First-principles data

formula & space group & theory & result & experimental value \\
\hline
hexagonal FeNiP & P-62m, #189 & PBE & E_f -0.48 eV per atom & - \\
rhombohedral NbV3O6 & R-3, #148 & r²SCAN+U & density 5.24 g/cm³; decomposition energy (negative if stable) 7 meV atom⁻¹ & - \\
cubic KBaHgBi & F-43m, #216 & PBE & density 6.39 g/cm³; E_coh 2.00 eV per atom & - \\
tetragonal Zr9Ni11 & I4/m, #87 & r²SCAN & mean atomic volume 15.9 Å³/atom & volume = 16.13 Å³/atom (diffraction) \\
orthorhombic GdCrB4 & Cmmm, #65 & r²SCAN & shear modulus μ 206 GPa; tensile modulus 459 GPa & - \\
Rb2MgSbI & P4/nmm & optB86b-vdW & net spin moment 0.00 μB per atom & - \\
tetragonal CsAg3O4 & P4/mmm, #123 & r²SCAN & E_f -0.40 eV per atom & - \\
tetragonal AlAsO4 & I-4, #82 & r²SCAN & density 2.82 g/cm³; decomposition energy (negative if stable) 13 meV atom⁻¹ & AlAsO4 (P3121): density = 3.25 g/cm³ \\
orthorhombic GdCoB2 & Pnma, #62 & r²SCAN & density 8.45 g/cm³; E_coh 5.71 eV per atom & - \\
orthorhombic NaMnFeH7 & Imm2, #44 & PBE & E_f 0.00 eV per atom & - \\
ZnSiN2 & I-42d & r²SCAN & E_f -0.96 eV per atom & - \\
tetragonal BaVHO2 & P4/mmm, #123 & r²SCAN fit to orders, Monte Carlo & Néel temperature from energy mapping 400 K & - \\